{"compound": "demicheleite-(Cl) (BiSCl)", "system": "structure relaxed with r2SCAN+rVV10", "method": "G0W0 from PBE", "calculated E_gap [eV]": 2.63, "experiment": "band gap = 1.89 eV (experimental value quoted from Springer Materials)"}
{"compound": "diamond-cubic Ge", "space_group": "Fd-3m", "method": "r2SCAN0", "calculated E_gap [eV]": 1.55}
{"compound": "Li2MoO3(TeO3)", "space_group": "P2_1/c, #14", "system": "at the r²SCAN equilibrium geometry", "method": "PBE0", "calculated E_gap [eV]": 5.00}
{"compound": "body-centered orthorhombic BeH2", "method": "B3LYP", "calculated E_gap [eV]": 7.79}
{"compound": "Cs2CdGe3S8", "space_group": "P2_12_12_1, #19", "system": "structure relaxed with r2SCAN+rVV10", "method": "DD-r2SCANH with r2SCAN's spin-orbit coupling", "calculated E_gap [eV]": 4.22, "experiment": "band gap = 3.38 eV (orthorhombic)"}
{"compound": "defect chalcopyrite HgGa2Se4", "system": "structure relaxed with r2SCAN+rVV10", "method": "r2SCAN0", "calculated E_gap [eV]": 2.75, "experiment": "band gap = 1.95 eV"}
{"compound": "ZnCo2O4", "space_group": "Fd-3m", "system": "on the r2SCAN+U structure", "method": "r2SCAN0", "calculated E_gap [eV]": 5.34, "experiment": "ZnCo2O4 (Fd-3m): optical gap = 2.26 eV (film, optical transmission)"}
{"compound": "Na6Si3OS8", "space_group": "P2_1/c, #14", "system": "at the r²SCAN equilibrium geometry", "method": "an optimally tuned hybrid", "calculated E_gap [eV]": 6.02, "experiment": "Na6Si3OS8 (monoclinic): band gap = 3.57 eV"}
{"compound": "skutterudite CoAs3", "method": "r2SCAN0", "calculated E_gap [eV]": 1.22, "experiment": "band gap = 0.18 eV (polycrystal, approximate, thermal activation, hot-pressed, Hall coefficient vs temperature)"}
{"compound": "NdScO3", "space_group": "Pnma, #62", "method": "HSEsol", "remark": "4f levels left out", "calculated E_gap [eV]": 6.17, "experiment": "NdScO3 (Pnma): band gap = 5.52 eV (film, ellipsometry)"}
{"compound": "calcite-type GaBO3", "method": "r2SCAN0", "calculated E_gap [eV]": 7.82}
{"compound": "wolframite InTaO4", "method": "r2SCAN+rVV10, corrected for spin-orbit coupling", "calculated E_gap [eV]": 4.28}